DFT results

1. ordered Mg0.5Cd0.5Se0.75Te0.25 in #5: PBEsol calculated smallest direct gap 1.361 eV
2. Co3U2Si in #194: PBEsol volume 13.6 Å³ per atom
3. MnPdP in P4/nmm, on the lattice of MnNiP: r2SCAN+rVV10 calculated band gap 0.00 eV
4. SbPTe in #129: rVV10 formation energy 0.30 eV per atom
5. Co2Mo2W in #107: WC net magnetic moment 0.36 μB per atom
6. CO2-III in Cmce, +0.75% biaxial strain in the (010) plane: rVV10 energy relative to the unstrained cell 0.083 meV/atom, mean in-plane stress, positive in tension 0.117 GPa
7. WHfO5 in #12, uniaxially strained by -0.5% along [001]: PBEsol (remark: doubtful) hole mass (harmonic mean over directions) 2.252 m_e
8. ZnTe in #181, -1% equibiaxial strain in (10-10): SG4 mean electron effective mass 0.06 electron masses [experimental value: unstrained ZnTe (F-43m): electron mass 0.12 m_e (average weighted mass)]
9. WCrPt2 in Cmmm: rSCAN (remark: not the ground state) density of states within about 0.2 eV of the Fermi level 0.827 states/eV per atom, mean Fermi velocity 3.444 10⁵ m/s, spin polarisation near the Fermi level 32.37 %, largest spin moment on one atom 3.114 μB
10. Sc4BSb2 in I4/mmm: WC calculated band gap 0.00 eV
11. fcc Ta: MACE-MPA-0 (machine-learned potential) volume 18.6 Å³ per atom [experimental value: Ta (P-421m): volume 18.44 Å³/atom (295 K, diffraction)]
12. Pd5Si2 in #15, under 4 GPa: r2SCAN longest distance from Si to its first shell of neighbours 2.678 Å, change in volume -2.290 %
13. B2O3-I, relaxed from P31: r2SCAN energy relative to the P3121 structure -0.01 meV/atom
14. Bi3Se4 in #166, -2% equibiaxial strain in (0001): r2SCAN+D3(BJ) volume 28.8 Å³ per atom [experimental value: unstrained Bi3Se4 (R-3m): volume 29.67 Å³/atom (diffraction)]
15. CsHP2MoO9 in #14: r2SCAN+rVV10 (remark: doubtful: it includes the strain energy of another functional's geometry) formation energy -2.28 eV per atom
16. C12H18Cd2Cl4N6Se2 in #2: OFR2 (remark: doubtful) mean electron effective mass 3.25 electron masses
17. Ca2As2O7 in P-1: r2SCAN density 3.562 g/cm³, mean distance to the nearest neighbour 1.801 Å, lattice constant a 4.916 Å, lattice constant b 5.858 Å, lattice constant c 11.59 Å, mean distance from the Ca site to its first shell of neighbours 2.345 Å
18. Al4Ag2PtRu in #99: PBEsol bulk modulus 147 GPa
19. CS2 in #136: vdW-DF3-opt2 mean electron effective mass 1.04 electron masses
20. HfZrPt2Pd4 in P4/mmm: TPSS (remark: doubtful: it includes the strain energy of another functional's geometry) formation energy -0.94 eV per atom
21. ordered WS0.5Se0.5Te in #156: r2SCAN+D3(BJ) formation energy -0.38 eV per atom
22. Sr3B2O6 in #167: r2SCAN lattice constant a 9.075 Å, lattice constant c 12.52 Å, density 4.244 g/cm³, mean distance to the nearest neighbour 1.693 Å [experimental value: a = 9.043, c = 12.566 Å (diffraction)]
23. Zr2SOH2Br2 in #6: rev-vdW-DF2 formation energy -1.63 eV per atom
24. SiNbO4 in #119: PBEsol+DMFT calculated band gap 0.00 eV
25. MnMoNb6 in #47: PBEsol volume 16.3 Å³ per atom
26. C24Cl16N2 in P21/c: SevenNet-l3i5+D3(BJ) (machine-learned potential) (remark: without LO-TO splitting) highest zone-center phonon frequency 1541 cm⁻¹
27. Cu6Ni6Ag2Co in #42, under 4 GPa: PBEsol calculated band gap 0.00 eV
28. Ni3CoSi4 in #146, +1% equibiaxial strain in (11-20): r2SCAN lattice constant a 6.321 Å, lattice constant c 7.715 Å, density 6.546 g/cm³, mean distance to the nearest neighbour 2.331 Å, shortest distance from Co to its first shell of neighbours 2.311 Å, longest distance from Co to its first shell of neighbours 2.412 Å
29. HfZr2VN4 in Cm, +0.75% uniaxial strain along [100]: PBEsol density of states within about 0.4 eV of the Fermi level 0.410 states/eV per atom, largest spin moment on one atom 0.941 μB, energy relative to the unstrained cell 0.667 meV/atom, uniaxial stress, positive in tension 2.762 GPa
30. Bi4Te3S3 in Cm: r2SCAN-L (remark: doubtful: it includes the strain energy of another functional's geometry) formation energy -0.31 eV per atom
31. Co3Ni in I4/mmm, +2% uniaxial strain along [110]: PBEsol+DMFT largest lasting moment of a d shell in the paramagnet 0.985 μB, largest instantaneous moment of a d shell 1.671 μB, mass enhancement of the quasiparticles 2.632
32. Zr2PdNi3Al2 in P3m1: HSE06 (remark: doubtful: the average over energy may be far from the value at the Fermi level itself, and can even change the other way) density of states within about 0.2 eV of the Fermi level 0.490 states/eV per atom